Computed values

Formula  Symmetry  Theory  Mean atomic volume [Å³/atom]  experiment
Tl<sub>2</sub>FeIF<sub>4</sub>  P2<sub>1</sub>/c  DFT (r2SCAN)  20  -
TiMoP  P-62m  DFT (r2SCAN)  14  -
KScCl<sub>4</sub>  Cmcm  r2SCAN+rVV10  28  -
Cs<sub>2</sub>AgScF<sub>6</sub>  Fm-3m  DFT (r2SCAN)  18  -
SrAu<sub>2</sub>SiSe<sub>4</sub>  I222  r2SCAN+rVV10  26  -
HfGeSe  P4/nmm  DFT (r2SCAN)  19  volume 18.61 Å³/atom (diffraction)
Sr<sub>2</sub>CaAl<sub>3</sub>  R-3m  DFT (r2SCAN)  28  -
CsRbAu  C2/m  DFT (r2SCAN)  56  -
BaMg<sub>2</sub>RhH<sub>8</sub>  P-3m1  r2SCAN+rVV10  11  -
KNa<sub>2</sub>TaS<sub>4</sub>  P-42<sub>1</sub>c  r2SCAN+rVV10  24  -
Ga<sub>3</sub>Ge<sub>4</sub>P<sub>3</sub>  Imm2  DFT (r2SCAN)  21  -
CsBiZr2O6  P4/mmm  DFT-PBE  19  -